DFT results

* Kr (Fm-3m): LDA cell volume per atom 38 Å^3/atom
* MgLi2SnS4 (P-42m): r2SCAN cell volume per atom 22 Å^3/atom
* Zn<sub>3</sub>SeTe<sub>2</sub> (C222): PBEsol cell volume per atom 23 Å^3/atom
* CuMoSe<sub>4</sub> (P1), P1 ordering, 50% unlike pairs: PBEsol cell volume per atom 19 Å^3/atom
* tetragonal CaTiO3 (I4/mcm), -2.25% uniaxial strain along [001]: SCAN cell volume per atom 11 Å^3/atom [experiment: unstrained CaTiO3 (I4/mcm): volume = 11.76 Å³/atom (298 K, diffraction)]
* K<sub>2</sub>Li<sub>2</sub>HfTe<sub>4</sub> (C2/m): HSE06 cell volume per atom 30 Å^3/atom
* Ru<sub>3</sub>OsTe<sub>4</sub>Se<sub>4</sub> (C2/m): MACE-MPA-0 (machine-learned potential) cell volume per atom 21 Å^3/atom
* SrCa3SiGe (Cm): MACE-MPA-0+D3(BJ) (machine-learned potential) cell volume per atom 28 Å^3/atom